DFT results

crystal & space group & case & method & remark & result & measured \\
\hline
Mg3Sc & P63/mmc & - & r2SCAN+SOC & - & volume 22.8 Å³/atom & - \\
In5GaP4As2 & P1 & - & PET-OMAD-S+D3(BJ) (machine-learned potential) & - & shear modulus (Hill average) 29.83 GPa; Young's modulus (Hill average) 78.02 GPa; highest zone-centre vibration of the computed cell 341.3 cm⁻¹; energy of mixing from Ga3P2As and In3P2As in the C222 structure 7.122 meV/atom; Poisson's ratio (Hill average) 0.308; Vickers hardness (empirical estimate) 4.504 GPa & - \\
C2CuNa & P4/mmm & +2% biaxial strain in the (110) plane & r2SCAN+D4 & doubtful & mean electronic relative permittivity 4.400; long-wavelength refractive index (mean over directions) 2.098 & - \\
BrCl7Sr4 & Pm & - & DFT-PBEsol & - & shear modulus (Hill average) 10.50 GPa; Young's modulus (Hill average) 27.14 GPa; highest zone-centre vibration of the computed cell 210.6 cm⁻¹; energy of mixing from SrBr2 and SrCl2 in the Pnma structure 4.645 meV/atom; Poisson's ratio (Hill average) 0.292; longitudinal speed of sound in a polycrystal 3.381 km/s & - \\
CGe5Si2 & P3m1 & - & DFT-r2SCAN & - & density of states within about 0.2 eV of the Fermi level 0.068 states/eV per atom & - \\
BaH3ISr & C2/m & - & PET-OMat-S (machine-learned potential) & - & volume 22.1 Å³/atom & - \\
MgY2ScAs & P4/mmm & - & HISS & - & elastic constant C33 140.9 GPa; elastic constant C44 29.46 GPa; Poisson's ratio (Hill average) 0.228; longitudinal speed of sound in a polycrystal 5.552 km/s; transverse speed of sound in a polycrystal 3.295 km/s; elastic Debye temperature 350.1 K & - \\
Mg5S2Te3 & I-4m2 & +1.8% shear strain between [110] and [001] & DFT-r2SCAN & - & mean distance to the nearest neighbour 2.631 Å; shortest distance from Mg to its first shell of neighbours 2.487 Å; longest distance from Mg to its first shell of neighbours 2.780 Å & - \\
NaBaTeF & P4/nmm & - & N12 & - & elastic constant C33 41.47 GPa; elastic constant C44 20.93 GPa; Poisson's ratio (Hill average) 0.279; longitudinal speed of sound in a polycrystal 3.437 km/s; transverse speed of sound in a polycrystal 1.903 km/s; elastic Debye temperature 210.2 K & - \\
MgPt6Sn & P4/mmm & - & MS2 & - & density of states within about 0.2 eV of the Fermi level 0.657 states/eV per atom & - \\
In2S & C2/m & - & DFT-PBEsol & - & lowest optical phonon at the zone centre (negative if imaginary) 35.45 cm⁻¹ & - \\
anti-K2NiF4-type Bi2Ca4O & - & - & GW (G₀W₀@r2SCAN) & - & computed band gap 2.02 eV & - \\
Al2As2InP & I-4m2 & - & r2SCAN+D3(BJ) & - & formation energy -0.54 eV/atom & - \\
Ga4In2PSb5 & P3m1 & on the lattice of In2Ga4PAs5 & r2SCAN+SOC & - & computed band gap 0.00 eV & - \\
BaSrCaFeO6 & F-43m & - & DFT-PBEsol & - & volume 13.2 Å³/atom & - \\
FeB & P-6m2 & - & DFT-HSE06 & - & volume 7.8 Å³/atom & FeB (Pnma): volume = 8.23 Å³/atom (300 K, diffraction) \\
MgHgO2 & C2/c & - & DFT-r2SCAN & - & formation energy -1.66 eV/atom & - \\
Zr2PdPtCu2In2 & P-4m2 & - & MACE-MPA-0 (machine-learned potential) & - & volume 17.7 Å³/atom & - \\
O2SZr3 & P63/mmc & - & OFR2 & doubtful: it includes the strain energy of another functional's geometry & formation energy -2.15 eV/atom & - \\
HfZr2 & P-6m2 & - & vdW-DF3-opt1 & - & density of states within about 0.2 eV of the Fermi level 1.059 states/eV per atom; mean Fermi velocity 3.167 10⁵ m/s & - \\
ZrNiCuAl & F-43m & -0.75% biaxial strain in the (001) plane & DFT-r2SCAN & - & lowest optical phonon at the zone centre (negative if imaginary) 121.0 cm⁻¹ & - \\
CaLaZn2 & Fm-3m & - & HISS & - & density of states within about 0.2 eV of the Fermi level 0.603 states/eV per atom & - \\
Y4Cu3AgSn2 & Cm & - & DFT-PBEsol & - & density of states within about 0.4 eV of the Fermi level 0.667 states/eV per atom; highest zone-centre vibration of the computed cell 201.6 cm⁻¹ & - \\
Ge2Zn3O5 & Cm & - & DFT-HSE06 & - & computed smallest direct gap 3.327 eV & - \\